DFT results

- yttrium germanide Y₂Ge (P6̄2m, hexagonal): PBEsol E_form -0.70 eV/atom
- Ge₄O₁₀Zr (P1̄, triclinic): HSE06 E_form -2.00 eV/atom
- C₃Hf₂SiTa₂ (R3m, rhombohedral), treated as non-magnetic: r2SCAN E_form -0.75 eV/atom
- As₂O₁₁Te₃ (P1̄, triclinic): r2SCAN+rVV10 E_form -1.20 eV/atom
- SiTeS (P21/c): r2SCAN+rVV10 E_form -0.40 eV/atom
- Ca₄₈Ge₇HfO₆₄ (Fm3̄m, cubic): r2SCAN E_form -3.00 eV/atom
- Sn2O3 (R-3): r2SCAN+rVV10 E_form -1.67 eV/atom
- SScSe₂ (Cmcm, orthorhombic): r2SCAN+D4 E_form -1.24 eV/atom
- intermetallic Ta₃In (Fm3̄m, cubic): r2SCAN E_form 0.16 eV/atom
- AsCu₃Te₄ (I4̄2m, tetragonal): r2SCAN E_form -0.06 eV/atom
- magnesium indium tungsten oxide MgIn₁₁W₁₂O₄₈ (Amm2, orthorhombic): r2SCAN+U E_form -2.11 eV/atom
- spinel cadmium aluminate: r2SCAN E_form -2.71 eV/atom; vs measured: formation enthalpy = -2.838 eV/atom (298 K, Kubaschewski's thermochemical tables)